Q: What does DFT-r2SCAN give for L10 NiFe?
A: The elastic constant C12 is 71.28 GPa, the elastic constant C13 is 155.9 GPa, the elastic constant C33 is 298.4 GPa, the elastic constant C44 is 117.8 GPa, the largest spin moment on one atom is 2.898 μB and the Poisson's ratio (Hill average) is 0.316.
When NiFe (alloy, Fm-3m) is measured, the ordered moment is 2.6 μB (for Fe, neutron diffuse scattering).

Q: What does AM05 give for L12 Ni3Fe in Pm-3m, No. 221?
A: The elastic constant C12 is 176.4 GPa, the elastic constant C44 is 150.0 GPa and the largest spin moment on one atom is 2.816 μB.
Experiment gives Ni3Fe (Pm-3m) a C12 of 148 GPa (298 K), a C44 of 124 GPa (298 K) and an ordered moment of 2.75 μB (for Fe, neutron diffraction).

Task: estimate the DFT-PBEsol result for MnRh2Lu in Fm-3m, No. 225.
Answer: elastic constant C12 124.5 GPa, elastic constant C44 60.71 GPa, largest spin moment on one atom 3.695 μB, Poisson's ratio (Hill average) 0.340, longitudinal speed of sound in a polycrystal 4.512 km/s and transverse speed of sound in a polycrystal 2.220 km/s

Task: estimate the DFT-r2SCAN result for delafossite CuInO2 in R-3m, No. 166 (remark: doubtful).
Answer: elastic constant C12 81.10 GPa

Q: What does DFT-PBE give for TaCrC2 in P4/mmm, No. 123?
A: The elastic constant C12 is 177.7 GPa, the elastic constant C13 is 100.8 GPa, the elastic constant C33 is 596.9 GPa, the elastic constant C44 is 145.0 GPa and the largest spin moment on one atom is 1.954 μB.

Q: What does DFT-PBE give for bcc Fe in Im-3m?
A: The elastic constant C12 is 151.8 GPa, the elastic constant C44 is 102.2 GPa, the largest spin moment on one atom is 2.248 μB, the Poisson's ratio (Hill average) is 0.310, the longitudinal speed of sound in a polycrystal is 6.159 km/s and the transverse speed of sound in a polycrystal is 3.230 km/s.
Experimentally, it has a C12 of 141 GPa (α, single crystal), a C44 of 116 GPa (bcc, 250 K), an ordered moment of 2.175 μB (α, for Fe, 300 K, spin moment), a Poisson's ratio of 0.29 (Armco iron), a longitudinal speed of sound of 5800 m/s, or 5.8 km/s (bcc) and a transverse speed of sound of 3224 m/s (293 K, soft iron).

Q: What does DFT-PBE give for Ni in Fm-3m, No. 225?
A: The elastic constant C12 is 155.4 GPa, the elastic constant C44 is 130.4 GPa and the largest spin moment on one atom is 0.635 μB.
Measurements on it find a C12 of 147.3 GPa (cubic, single crystal, 298 K), a C44 of 124.2 GPa (single crystal, 298 K) and an ordered moment of 0.6 μB (for Ni, reduced to saturation at 0 K).

Task: estimate the DFT-PBEsol result for half-Heusler IrMnSb in F-43m, No. 216.
Answer: elastic constant C12 133.5 GPa, elastic constant C44 50.84 GPa, largest spin moment on one atom 3.203 μB, Poisson's ratio (Hill average) 0.370, longitudinal speed of sound in a polycrystal 4.420 km/s and transverse speed of sound in a polycrystal 2.006 km/s

Task: estimate the DFT-PBEsol result for Hf2SnSiO8 in I-4m2 (remark: doubtful: two programs disagree under PBEsol).
Answer: elastic constant C12 114.6 GPa

Q: What does DFT-PBEsol give for MoNiSi in F-43m, No. 216?
A: The elastic constant C12 is 169.2 GPa, the elastic constant C44 is 46.28 GPa, the largest spin moment on one atom is 0.723 μB, the Poisson's ratio (Hill average) is 0.394, the longitudinal speed of sound in a polycrystal is 6.026 km/s and the transverse speed of sound in a polycrystal is 2.523 km/s.

Q: What does revPBE give for L12 MnPt3?
A: The elastic constant C12 is 158.8 GPa, the elastic constant C44 is 103.7 GPa, the largest spin moment on one atom is 3.996 μB, the Poisson's ratio (Hill average) is 0.320, the longitudinal speed of sound in a polycrystal is 4.185 km/s and the transverse speed of sound in a polycrystal is 2.155 km/s.
Experiment gives it an ordered moment of 3.6 μB (for Mn).

Task: estimate the DFT-PBEsol result for MnAg in Pm-3m, No. 221 (in the unit cell of CdAg).
Answer: elastic constant C12 46.85 GPa, elastic constant C44 46.43 GPa, largest spin moment on one atom 4.063 μB and Poisson's ratio (Hill average) 0.303

Q: What does DFT-r2SCAN give for Fe3Ge in Pm-3m?
A: The elastic constant C12 is 134.8 GPa, the elastic constant C44 is 110.2 GPa, the largest spin moment on one atom is 2.711 μB, the Poisson's ratio (Hill average) is 0.303, the longitudinal speed of sound in a polycrystal is 5.648 km/s and the transverse speed of sound in a polycrystal is 3.001 km/s.
Experiment gives it an ordered moment of 2.2 μB (for Fe, magnetization and Mossbauer spectroscopy).

Q: What does DFT-PBE give for NiCu in P4/mmm, No. 123 (in the unit cell of AuCu)?
A: The elastic constant C12 is 10.29 GPa, the elastic constant C13 is 22.39 GPa, the elastic constant C33 is 36.83 GPa, the elastic constant C44 is 34.28 GPa, the largest spin moment on one atom is 0.413 μB and the Drude plasma energy (mean over directions) is 4.801 eV.

Q: What does DFT-PBEsol give for TiTaFe2 in Fm-3m, No. 225?
A: The elastic constant C12 is 166.4 GPa, the elastic constant C44 is 74.35 GPa, the largest spin moment on one atom is 0.613 μB, the Poisson's ratio (Hill average) is 0.342, the longitudinal speed of sound in a polycrystal is 5.545 km/s and the transverse speed of sound in a polycrystal is 2.718 km/s.

Task: estimate the DFT-r2SCAN result for Co in Fm-3m, No. 225.
Answer: elastic constant C12 179.2 GPa, elastic constant C44 171.8 GPa, largest spin moment on one atom 1.964 μB, Poisson's ratio (Hill average) 0.282, longitudinal speed of sound in a polycrystal 6.393 km/s and transverse speed of sound in a polycrystal 3.524 km/s
In experiments on it, the C12 is 160 GPa (298 K), the C44 is 92 GPa (298 K) and the Poisson's ratio is 0.337 (β (fcc), 298 K). In experiments on Co (cubic close-packed (fcc), nanocrystalline, Fm-3m), the ordered moment is 1.8 μB (film, 21.6 nm, for Co, 300 K, SQUID magnetometry). In experiments on Co (hcp, P63/mmc), the longitudinal speed of sound is 5798 m/s (polycrystal) and the transverse speed of sound is 3037 m/s (polycrystal).

Q: What does DFT-PBEsol give for HfCoSi in F-43m?
A: The elastic constant C12 is 116.5 GPa, the elastic constant C44 is 38.34 GPa, the largest spin moment on one atom is 0.422 μB, the Drude plasma energy (mean over directions) is 3.058 eV, the resistivity times mean free path, ρλ (mean over directions) is 11.14 10⁻¹⁶ Ω m² and the Poisson's ratio (Hill average) is 0.363.

Task: estimate the DFT-r2SCAN result for Heusler VMn2Al in Fm-3m (remark: doubtful).
Answer: elastic constant C12 73.44 GPa, elastic constant C44 117.0 GPa, largest spin moment on one atom 3.289 μB, Poisson's ratio (Hill average) 0.192, longitudinal speed of sound in a polycrystal 6.186 km/s and transverse speed of sound in a polycrystal 3.821 km/s
As measured, it has an ordered moment of 1.5 μB (L21, for Mn, 298 K, neutron powder diffraction).

Task: estimate the DFT-PBEsol result for CoAl2 in P-3m1, No. 164.
Answer: elastic constant C12 97.29 GPa, elastic constant C13 58.02 GPa, elastic constant C33 294.0 GPa, elastic constant C44 58.61 GPa, largest spin moment on one atom 0.508 μB and Poisson's ratio (Hill average) 0.281

Task: estimate the DFT-PBEsol result for CoNiCu in I4mm.
Answer: elastic constant C12 84.06 GPa, elastic constant C13 168.5 GPa, elastic constant C33 270.3 GPa, elastic constant C44 131.1 GPa, largest spin moment on one atom 1.628 μB and Drude plasma energy (mean over directions) 6.110 eV

Q: What does DFT-PBEsol give for Ni3Zn in Pm-3m, No. 221?
A: The elastic constant C12 is 175.6 GPa, the elastic constant C44 is 121.5 GPa, the largest spin moment on one atom is 0.453 μB, the Poisson's ratio (Hill average) is 0.332, the longitudinal speed of sound in a polycrystal is 5.719 km/s and the transverse speed of sound in a polycrystal is 2.866 km/s.

Task: estimate the DFT-PBEsol result for Mn3Si in Pm-3m, No. 221.
Answer: elastic constant C12 219.4 GPa, elastic constant C44 158.2 GPa, largest spin moment on one atom 1.597 μB and Poisson's ratio (Hill average) 0.354
In the lab, Mn3Si (DO3, Fm-3m) shows an ordered moment of 0.19 μB (for Mn, A,C site).

Task: estimate the DFT-r2SCAN result for CoPtAl2 in Fm-3m (on the lattice of CoNiAl2).
Answer: elastic constant C12 241.4 GPa, elastic constant C44 171.8 GPa, largest spin moment on one atom 1.171 μB, Poisson's ratio (Hill average) 0.309, longitudinal speed of sound in a polycrystal 6.583 km/s and transverse speed of sound in a polycrystal 3.458 km/s

Task: estimate the DFT-PBE result for VHfCN in P4/mmm.
Answer: elastic constant C12 165.9 GPa, elastic constant C13 110.6 GPa, elastic constant C33 652.5 GPa, elastic constant C44 164.3 GPa, Poisson's ratio (Hill average) 0.221 and longitudinal speed of sound in a polycrystal 7.019 km/s

Q: What does DFT-PBE give for TaFe3 in Fm-3m, No. 225?
A: The elastic constant C12 is 174.4 GPa, the elastic constant C44 is 106.9 GPa, the largest spin moment on one atom is 2.593 μB, the Poisson's ratio (Hill average) is 0.326, the longitudinal speed of sound in a polycrystal is 5.360 km/s and the transverse speed of sound in a polycrystal is 2.721 km/s.

Task: estimate the DFT-r2SCAN result for YNi3 in Pm-3m, No. 221.
Answer: elastic constant C12 102.6 GPa, elastic constant C44 69.82 GPa, largest spin moment on one atom 0.194 μB, Poisson's ratio (Hill average) 0.311, longitudinal speed of sound in a polycrystal 5.111 km/s and transverse speed of sound in a polycrystal 2.679 km/s
Measurements on YNi3 (R-3m) find an ordered moment of 0.065 μB (for Ni, neutron diffraction).

Task: estimate the DFT-PBEsol result for Os2FeSn in Fm-3m, No. 225.
Answer: elastic constant C12 202.7 GPa, elastic constant C44 120.1 GPa, largest spin moment on one atom 2.981 μB, Poisson's ratio (Hill average) 0.330, longitudinal speed of sound in a polycrystal 4.901 km/s and transverse speed of sound in a polycrystal 2.470 km/s

Q: What does DFT-PBEsol give for rock-salt HfN in Fm-3m?
A: The elastic constant C12 is 254.1 GPa, the elastic constant C13 is 109.6 GPa, the elastic constant C33 is 652.9 GPa and the elastic constant C44 is 122.8 GPa.
Measurements on it find a C12 of 119 GPa (rock salt) and a C44 of 150 GPa (rock salt).

Q: What does DFT-PBEsol give for rock-salt CrN (remark: not the ground state)?
A: The elastic constant C12 is 79.78 GPa, the elastic constant C44 is 62.90 GPa, the largest spin moment on one atom is 1.931 μB, the Poisson's ratio (Hill average) is 0.289, the longitudinal speed of sound in a polycrystal is 6.973 km/s and the transverse speed of sound in a polycrystal is 3.800 km/s.
As measured, CrN (Fm-3m) has an ordered moment of 2.4 μB (for Cr, in the orthorhombic phase below the Néel point, by neutron diffraction). As measured, CrN (Fm-3m) has a Poisson's ratio of 0.22 (film).

Task: estimate the DFT-PBEsol result for VMn2Tl in Fm-3m, No. 225 (in the unit cell of VMn2Al) (remark: doubtful).
Answer: elastic constant C12 329.5 GPa, elastic constant C44 133.5 GPa, largest spin moment on one atom 1.138 μB, Poisson's ratio (Hill average) 0.395, longitudinal speed of sound in a polycrystal 5.989 km/s and transverse speed of sound in a polycrystal 2.491 km/s

Q: What does DFT-PBEsol give for ZrCrN2 in P4/mmm, No. 123?
A: The elastic constant C12 is 168.5 GPa, the elastic constant C13 is 93.49 GPa, the elastic constant C33 is 557.5 GPa, the elastic constant C44 is 115.6 GPa, the largest spin moment on one atom is 2.395 μB and the Poisson's ratio (Hill average) is 0.239.

Task: estimate the DFT-PBE result for ZnSnO3 in R32, No. 155 (remark: doubtful).
Answer: elastic constant C12 136.5 GPa